Calculated properties

Formula; Space group; System; lab value; Theory; Remark; Result
CdSr2GeN; P2_1/m; (001) biaxial strain, ε = -2%; -; r2SCAN+D3(BJ); doubtful; strain energy Es 6.776 meV/atom
BiLuSr2O6; C2/m; -; -; PET-OMat-S (machine-learned potential); -; atomic volume 15.0 A^3/atom
Pu3Ga; P4mm; -; -; HSE; -; calculated band gap 0.00 eV
TiHfCa3O7; I4mm; pressure: 12 GPa; -; GGA-PBEsol; -; CBM effective mass 0.60 m_0
RuKO3; R-3; -; -; MACE-MPA-0 (machine-learned potential); -; "G_VRH 22.54 GPa; polycrystalline Young's modulus (Hill) 60.06 GPa; stiffness matrix element C11 155.3 GPa; stiffness matrix element C12 96.98 GPa; stiffness matrix element C13 29.50 GPa; stiffness matrix element C33 47.67 GPa"
lanthanum monogermanide; Cmcm; -; volume = 26.46 Å³/atom (diffraction); r²SCAN; -; atomic volume 26.9 A^3/atom
CH7F5N6O2S; P-1; at 2 GPa; -; rVV10; -; calculated band gap 2.45 eV
Co2MnSe4; C2/m; -; -; GGA-PBEsol; -; formation energy per atom -0.37 eV per atom
AgLi2Cl; Cmcm; -; -; DFT-LDA; -; DOS near EF (about ±0.2 eV) 0.141 states/eV per atom
AlFe2RuC; P4/mmm; magnetic configuration: parallel; -; GGA-PBEsol; -; net magnetization 0.56 μB per atom
CaIrO3; P6322; at 6 GPa; CaIrO3 (Cmcm) at ambient pressure: volume = 11.31 Å³/atom (293 K, diffraction); GGA-PBEsol; -; atomic volume 12.7 A^3/atom
Co3Ga; Cmcm; on the lattice of Co3Si; -; PET-OMat-S (machine-learned potential); -; "G_VRH 78.67 GPa; polycrystalline Young's modulus (Hill) 210.7 GPa; Poisson's ratio (Voigt–Reuss–Hill average) 0.339; longitudinal wave velocity of the polycrystalline aggregate 5.820 km/s; vt (polycrystal) 2.870 km/s; Debye temperature (elastic) 435.1 K"
quartz-type germanium(IV) oxide; -; -; -; HLE17; doubtful; directionally averaged hole effective mass (harmonic mean) 5.064 m_0
CrVAs2; Pmc2_1; -; -; optB86b-vdW; -; DOS near EF (about ±0.2 eV) 0.811 states/eV per atom
Co7Ag; P-6m2; -; -; r²SCAN; -; formation energy per atom 0.19 eV per atom
Pt4NiHg; P4/mmm; -; -; GGA-PBEsol; without LO-TO splitting; highest phonon wavenumber at q = 0 (without LO–TO splitting) 243 cm-1
NiPt9Mg2; P4/mmm; -; -; GGA-PBEsol; -; bulk elastic modulus 231 GPa
PdTiGe; P-62m; -; -; r2SCAN+SOC; -; DOS near EF (about ±0.2 eV) 0.476 states/eV per atom
Sc2LuLa3O9; P3m1; (0001) biaxial strain, ε = -1%; -; r²SCAN; -; "strain energy Es 2.519 meV/atom; average in-plane stress (σxx + σyy)/2 (tensile > 0) -2.679 GPa"
vanadium(IV) fluoride; P2_1/c; ferromagnetic order; -; TASK; -; largest on-site spin moment 1.098 μ_B
Mo2Ti2WC5; R3m; (0001) biaxial strain, ε = -1.2%; -; r²SCAN; -; "DOS near EF (about ±0.2 eV) 0.444 states/eV per atom; strain energy Es 5.433 meV/atom; average in-plane stress (σxx + σyy)/2 (tensile > 0) -7.038 GPa"
potassium hexafluoroiodate(V); R-3m; -; -; GGA-PBEsol; -; median of the energy distribution of optical transitions 7.695 eV
AlRu4Nb2Ti; R-3m; -; -; optB88-vdW; -; DOS near EF (about ±0.2 eV) 0.451 states/eV per atom
Rh5Ni3; Cmmm; -; -; PBEsol+DMFT; -; calculated band gap 0.00 eV
Mg6Pd8SbAs; P2/m; -; -; MS-B86bl; -; DOS near EF (about ±0.4 eV) 0.342 states/eV per atom
hexagonal-diamond Ge; P63/mmc; -; Ge (Fd-3m): volume = 22.63 Å³/atom (diffraction); GFN1-xTB (tight binding); -; atomic volume 24.3 A^3/atom
1T-titanium(IV) selenide; P-3m1; pressure: 0.5 GPa; -; r2SCAN+D3(BJ); doubtful; Poisson's ratio (Voigt–Reuss–Hill average) 0.223
MgIn2SiSn2; Ibam; -; -; r²SCAN; -; "crystal density 5.641 g/cm^3; mean NN distance 2.903 Å; lattice constant a 6.487 Å; lattice parameter b 14.18 Å; unit-cell parameter c 6.650 Å; average of the 12 shortest interatomic distances from the Si site 3.135 Å"
Ca4PtAg; C2/c; -; -; PET-OMat-S (machine-learned potential); -; "G_VRH 9.95 GPa; polycrystalline Young's modulus (Hill) 26.71 GPa; Poisson's ratio (Voigt–Reuss–Hill average) 0.343; longitudinal wave velocity of the polycrystalline aggregate 3.148 km/s; vt (polycrystal) 1.540 km/s; Debye temperature (elastic) 164.7 K"
TeAsBr; P3m1; on the lattice of TeAsI; -; HSE06+D3; doubtful: two programs disagree under rev-vdW-DF2; CBM effective mass 0.22 m_0
Ca2TeF2; P-3m1; (11-20)-plane biaxial strain: -1.5%, cell clamped out of plane; -; DD-r2SCANH; -; calculated smallest direct gap 3.296 eV
PtSn2NbS8; P2/m; -; -; r2SCAN+D3(BJ); -; atomic volume 21.6 A^3/atom